monoclinic NiWO4 / PET-OMat-S (machine-learned potential) / average volume per atom: 11.2 Å³ per atom [measured: volume 10.65 Å³/atom (diffraction)]
ZrTi2VC4 (Pmmm), (001) biaxial strain, ε = -2.4% / PBE / unit-cell edge length a: 3.024 Å / b: 4.305 Å / c lattice constant: 6.299 Å / volumetric mass density: 5.791 g/cc / average nearest-neighbor distance ⟨d_NN⟩: 2.127 Å / min. Ti–1NN distance: 2.143 Å
LiPdIn2 (Fm-3m) / PET-MAD-S 1.6 (machine-learned potential) / lowest optical phonon frequency at Γ (imaginary shown as negative): 114.9 cm⁻¹
MoVTe4 (P-6m2) / rev-vdW-DF2 / formation enthalpy: -0.28 eV per atom